Q: What does HSE06 give for In₄SbAs₃ (space group Pmn2₁)?
A: The calculated bandgap energy is 0.38 eV.

Q: What does HSE06 give for TiRu₂Si (space group Fm3̄m)?
A: The calculated bandgap energy is 0.72 eV.
In experiments on it, the band gap is 0.24 eV (polycrystal).

Q: What does HSE06 give for NaAgAl2(CO3)2(OH)4 (space group C2/m)?
A: The calculated bandgap energy is 5.11 eV.

Task: estimate the HSE06 result for Be₂ZnSeS₂ (space group Cmc2₁).
Answer: calculated bandgap energy 4.03 eV